When CdSnSbBi (Pmm2, #25) (ε_biax = -3% in the (100) plane) is calculated with LDA (remark: doubtful: it relaxed to a cell whose proportions differ from the given one's by over 8%), the volume is 26.5 Å³ per atom.
When an ultrathin sheet of In2Bi2As3Br3 is calculated with vdW-DF-cx (remark: doubtful), the electron affinity is 5.17 eV.
We ran LDA on Ge2Si3C3Sn2 (R3m) (+2% biaxial strain in the (0001) plane) and found that its energy relative to the unstrained cell is 9.979 meV/atom and its mean in-plane stress, positive in tension is 4.815 GPa.
We ran PET-OMat-S (machine-learned potential) on Li2TaNbO6 (Amm2) (-0.75% biaxial strain in the (100) plane) and found that its volume is 14.2 Å³ per atom.
When RuCo2NiSi8 (P2/m) (+1% biaxial strain in the (001) plane) is calculated with PBEsol, the calculated band gap is 0.00 eV.
When HfTa2C3 (C2/m) is calculated with LAK, the density of states within about 0.4 eV of the Fermi level is 0.242 states/eV per atom.
We ran PBE on ordered CeAlGe0.5Si0.5 (Imm2, #44) (uniaxially strained by +2% along [001], zero transverse strain) and found that its calculated band gap is 0.00 eV.
When LiTaO3 (C2/c) (-3% biaxial strain in the (100) plane) is calculated with PBE (remark: doubtful), the hole mass (harmonic mean over directions) is 1.868 m_e.
We ran PET-OMat-S (machine-learned potential) on Cu2ScLiO4 (P4/mmm, #123) and found that its volume is 10.4 Å³ per atom.
We ran r2SCAN on beta-tin Si (I4_1/amd, #141) and found that its density is 3.056 g/cm³, its mean distance to the nearest neighbour is 2.479 Å, its lattice constant a is 4.774 Å, its lattice constant c is 2.678 Å and its mean distance from the Si site to its 6 nearest neighbours is 2.545 Å. Experimentally, Si (phase not stated) has a density of 2.33 g/cm³ (p+ diffused layer).
We ran PET-OMat-S (machine-learned potential) on A15 AuZr3 (Pm-3n, #223) (ε_biax = -2% in the (110) plane) and found that its volume is 20.7 Å³ per atom. In the lab, unstrained AuZr3 (Pm-3n) shows a volume of 20.64 Å³/atom (diffraction).
We ran LDA on TiZnO3 (Pm-3m, #221) (3 GPa) (remark: doubtful) and found that its density of states within about 0.2 eV of the Fermi level is 0.128 states/eV per atom.